{"formula": "Cs2Mg2PSb", "sg": "#99", "xc": "TPSS", "theoretical band gap [eV]": 1.2}
{"formula": "W3VC4", "sg": "P-6m2", "xc": "HISS", "theoretical band gap [eV]": 0.0}
{"formula": "Sr2HfSe4", "sg": "#55", "xc": "DD-RSH-CAM", "theoretical band gap [eV]": 2.2}
{"formula": "HfTi2Os3Al6", "sg": "#44", "xc": "PBEsol0", "remark": "doubtful", "theoretical band gap [eV]": 1.2}
{"formula": "TiTaNb2N4", "sg": "#99", "xc": "r2SCAN+SOC", "theoretical band gap [eV]": 0.0}
{"formula": "MgZn3Se3Te", "sg": "P3m1", "case": "-0.5% biaxial strain in the (11-20) plane", "xc": "DFT-PBEsol", "theoretical band gap [eV]": 0.5}
{"formula": "tin ditelluride", "sg": "#194", "xc": "HSE12", "theoretical band gap [eV]": 0.0}
{"formula": "RbYS2", "sg": "R-3m", "xc": "HSE06@PBE", "theoretical band gap [eV]": 3.3, "experimental value": "RbYS2 (R-3m): band gap = 4.04 eV (doped, band edge in photoluminescence excitation)"}
{"formula": "CsAlTe2", "sg": "#5", "xc": "DFT-PBEsol", "theoretical band gap [eV]": 2.2}
{"formula": "In2Al2PAs3", "sg": "#160", "xc": "hybrid DFT (HSE06)", "theoretical band gap [eV]": 1.5}
{"formula": "YPt2NiB", "sg": "#123", "xc": "r2SCAN+SOC", "theoretical band gap [eV]": 0.0}
{"formula": "Li2TeBr4I2", "sg": "I4/m", "xc": "r2SCAN-L", "theoretical band gap [eV]": 0.7}